4H-SZn, (11-20)-plane biaxial strain: +0.5%; PET-MAD-S 1.6 (machine-learned potential); average volume per atom: 19.7 A^3/atom [observed: unstrained SZn (4-layer polytype, P63mc): volume 19.81 Å³/atom (diffraction)]
Al$_7$Co$_5$ (Amm2, no. 38); MACE-MPA-0 (machine-learned potential); average volume per atom: 12.8 A^3/atom
Ni5In2Sn (I4/mmm); PBEsol; average volume per atom: 13.8 A^3/atom
Mo$_2$Nb$_2$TaW$_6$ (Cm, no. 8); r²SCAN; average volume per atom: 16.3 A^3/atom
AuCu$_2$GaSe$_4$ (I-42m, no. 121), (100)-plane biaxial strain: -1%; r²SCAN; average volume per atom: 22.1 A^3/atom
HfSn4S8Se2 (C2/m); SevenNet-l3i5+D3(BJ) (machine-learned potential); average volume per atom: 23.0 A^3/atom
O$_2$P (I4$_1$/amd, no. 141); PET-OMAD-S (machine-learned potential); average volume per atom: 10.0 A^3/atom
K2ZnS2 (Ibam); PBEsol; average volume per atom: 25.5 A^3/atom
IrO$_6$Ru$_2$ (P-3m1, no. 164); MACE-MPA-0 (machine-learned potential); average volume per atom: 9.8 A^3/atom
Al$_4$As$_6$BGa (P3m1, no. 156); HSE06; average volume per atom: 21.3 A^3/atom
ordered GeSe$_{0.5}$Te$_{0.5}$ (Pmn2$_1$, no. 31), (010)-plane biaxial strain: -1.2%; rev-vdW-DF2; average volume per atom: 25.7 A^3/atom
B$_2$Ru$_3$Yb (P6/mmm, no. 191); PET-OMat-S (machine-learned potential); average volume per atom: 13.1 A^3/atom [observed: volume 12.89 Å³/atom (diffraction)]
Br$_6$CdRh (R-3, no. 148); PBEsol; average volume per atom: 25.6 A^3/atom
YPdAu4 (R3m); HISS; average volume per atom: 19.0 A^3/atom
CoHf$_3$Sb$_2$Ti$_3$ (P-62m, no. 189); rSCAN; average volume per atom: 18.9 A^3/atom
Ba$_3$Mg$_2$O$_{14}$Si$_4$Sr (Cm, no. 8), +3% axial strain in the [010] direction; PBEsol; average volume per atom: 15.1 A^3/atom
As$_4$BGa$_2$In (R3m, no. 160); PBEsol; average volume per atom: 21.7 A^3/atom
CuF$_4$La (P4/mmm, no. 123); PET-MAD-S 1.6 (machine-learned potential); average volume per atom: 14.3 A^3/atom
AgAl$_3$CuY$_3$Zn (P-6, no. 174); PET-MAD-S 1.6 (machine-learned potential); average volume per atom: 20.3 A^3/atom
AgGaSe2 (P42/m); PBEsol; average volume per atom: 29.6 A^3/atom [observed: AgGaSe2 (I-42d): volume 24.26 Å³/atom (diffraction)]
CoIr$_3$ (I4/mmm, no. 139), +2% axial strain in the [001] direction; PBEsol; average volume per atom: 13.3 A^3/atom
Al$_4$Cu$_3$Ru (P4/mmm, no. 123); HSE12s; average volume per atom: 13.2 A^3/atom
MgSe$_4$TeZn$_4$ (Imm2, no. 44); PBEsol; average volume per atom: 24.2 A^3/atom
LaCr4Se8 (R-3m), no spin; r²SCAN; average volume per atom: 22.6 A^3/atom